| Compound | Space group | Case | Functional | Remark | Result | experiment |
|---|---|---|---|---|---|---|
| antifluorite SnMg2 | - | under 0.5 GPa | LDA | without LO-TO splitting | top optical phonon 225 cm-1 | SnMg2 (antifluorite, Fm-3m) at ambient pressure: highest zone-centre phonon = 221 cm⁻¹ (ceramic, 300 K, Raman spectroscopy) |
| Ti2LuRbO6 | Amm2 | - | PBEsol+U | - | calculated smallest direct gap 3.059 eV | - |
| SnHfSi2O8 | I-4m2 | - | r2SCAN | - | lowest optical phonon at the zone centre (negative if imaginary) 145.3 cm⁻¹ | - |
| Al2AsP | P3m1 | P3m1 ordering, 33% unlike pairs | GFN1-xTB (tight binding) | - | energy relative to the P3m1 order with 17% unlike pairs -5.116 meV/atom | - |